cubic Ba₂HgMoO₆ (space group Fm-3m, no. 225) / r²SCAN+rVV10 / volume 14.9 Å³/atom
rhombohedral cadmium diiodide (space group R-3m, no. 166) / optB88-vdW / volume 37.6 Å³/atom; vs experiment: CdI2 (P3m1): volume 35.48 Å³/atom (diffraction)
monoclinic Mg₂Hg₂Zn₃CuS₈ (space group Pm, no. 6) / r²SCAN / volume 21.5 Å³/atom
Ba2Mg4Au2ZnCd (space group P4mm) / PET-OMat-S (machine-learned potential) / volume 26.9 Å³/atom
hexagonal YRh₃Si₂ (space group P6/mmm, no. 191) / r²SCAN / volume 15.9 Å³/atom
orthorhombic CaPtO₃ (space group Cmcm, no. 63) / MACE-MPA-0 (machine-learned potential) / volume 11.8 Å³/atom; vs experiment: volume 11.40 Å³/atom (diffraction)
monoclinic RuPd₃Ge₄ (space group Pm, no. 6), biaxial ε∥ = +1%, (001) plane / GGA-PBEsol / volume 15.5 Å³/atom
Hg3Zn2Te5 (space group R3m) / GGA-PBEsol / volume 31.9 Å³/atom
monoclinic C₂₈H₂₂O₂S₄ (space group P2₁/c, no. 14) / LDA / volume 9.9 Å³/atom; vs experiment: volume 10.96 Å³/atom (173 K, diffraction)
Ge3Si2C (space group Cm), +2% biaxial strain in the (001) plane / GFN1-xTB (tight binding) / volume 19.2 Å³/atom
LiMgIr4Sn4 (space group Pmm2) / r²SCAN / volume 18.5 Å³/atom
trigonal PbSi₄C (space group P3m1, no. 156) / BEEF-vdW / volume 19.2 Å³/atom
trigonal RbMgIrCl₆ (space group P312, no. 149) / r²SCAN / volume 28.3 Å³/atom
Ir3CuAl4 (space group I4/mmm), I4/mmm order with 42% unlike pairs / r²SCAN / volume 13.3 Å³/atom
tetragonal Ta₈SeS₃ (space group I4mm, no. 107), 6 GPa / r²SCAN+D3(BJ) / volume 16.4 Å³/atom
tetragonal Au₂In₄Bi (space group I4mm, no. 107) / PET-OMAD-S (machine-learned potential) / volume 23.3 Å³/atom
hexagonal InAl₂C (space group P6₃/mmc, no. 194), 4 GPa / r²SCAN+rVV10 / volume 14.2 Å³/atom
tetragonal V₂Pt₃Zn (space group P4/mmm, no. 123), biaxial ε∥ = -0.8%, (110) plane / GGA-PBEsol / volume 13.7 Å³/atom
Co4Sb4SeS3 (space group R3) / r²SCAN / volume 16.9 Å³/atom
TiPt2Al4 (space group R-3m), +0.75% biaxial strain in the (11-20) plane / SevenNet-l3i5 (machine-learned potential) / volume 16.0 Å³/atom
tetragonal Lu₃PdNi₂ (space group P4/mmm, no. 123), biaxial ε∥ = +1%, (100) plane / HSE / volume 19.1 Å³/atom
CO2 (space group P42/mnm) / rVV10 / volume 13.6 Å³/atom; vs experiment: CO2 (Pa-3): volume 14.82 Å³/atom (150 K, diffraction)
monoclinic Cu₂B₂S₂TeSe (space group C2, no. 5) / HSE / volume 16.6 Å³/atom
tetragonal HfFe₂B₂ (space group I4/mmm, no. 139), biaxial ε∥ = +1.5%, (001) plane / MACE-MPA-0 (machine-learned potential) / volume 10.6 Å³/atom
rhombohedral Mg₂Cd₅Se₇ (space group R3m, no. 160) / PET-OMat-S+D3(BJ) (machine-learned potential) / volume 27.9 Å³/atom
tetragonal Li₂SrNb₂O₇ (space group I4/mmm, no. 139), biaxial ε∥ = -0.5%, (001) plane / r²SCAN / volume 11.7 Å³/atom; vs experiment: unstrained Li2SrNb2O7 (I4/mmm): volume 11.76 Å³/atom (diffraction)
cubic CoV (space group Pm-3m, no. 221), under uniaxial strain of +1% in the [110] direction / MEAM (force field) / volume 11.4 Å³/atom
monoclinic Lu₆Se₅ (space group C2/m, no. 12), biaxial ε∥ = -1.6%, (001) plane / GGA-PBEsol / volume 22.2 Å³/atom
cubic Zr₄Pt₇Ge₆ (space group Im-3m, no. 229) / PET-OMat-S (machine-learned potential) / volume 17.3 Å³/atom
orthorhombic C₄H₁₀N₂O₂ (space group Pnma, no. 62), biaxial ε∥ = -0.8%, (100) plane / r²SCAN+D3(BJ) / volume 9.2 Å³/atom; vs experiment: unstrained C4H10N2O2 (Pnma): volume 10.03 Å³/atom (293 K, diffraction)
tetragonal Ta₄Co (space group I4/m, no. 87) / GGA-PBEsol (remark: doubtful: it relaxed to a cell whose proportions differ from the given one's by over 8%) / volume 16.2 Å³/atom
cubic K₂NbRuO₆ (space group Fm-3m, no. 225) / GGA-PBEsol / volume 12.0 Å³/atom